Na2Pt2B in P4/mbm / GGA-PBEsol / volume per atom 16 Å^3/atom
cristobalite-type BPO4 in I-4 / r²SCAN / volume per atom 11 Å^3/atom [experiment: volume 10.38 Å³/atom (diffraction)]
4H-cadmium dibromide / r2SCAN+rVV10 / volume per atom 29 Å^3/atom
BiCoO3 in Cc / r2SCAN+U / volume per atom 12 Å^3/atom
YBr3 (yttrium tribromide) in P63/mmc / r2SCAN+rVV10 / volume per atom 38 Å^3/atom
KCaPd2H4 in P4/mmm / r²SCAN / volume per atom 13 Å^3/atom
ZrTi2Ta in C2/m / r²SCAN / volume per atom 19 Å^3/atom
ordered CrSI0.5Cl0.5 in Pmm2 / r2SCAN+rVV10 / volume per atom 23 Å^3/atom
PbICl (lead chloroiodide) in P4/nmm / r2SCAN+rVV10 / volume per atom 30 Å^3/atom
marcasite-type iron diselenide in Pnnm / r²SCAN / volume per atom 16 Å^3/atom [experiment: volume 16.52 Å³/atom (198 K, diffraction)]
As4S4 (arsenic monosulfide) in I-42m / r2SCAN+D4 / volume per atom 27 Å^3/atom [experiment: As4S4 (P21/c): volume 24.96 Å³/atom (293 K, diffraction)]
YCuO2 in P4/nmm / r²SCAN / volume per atom 12 Å^3/atom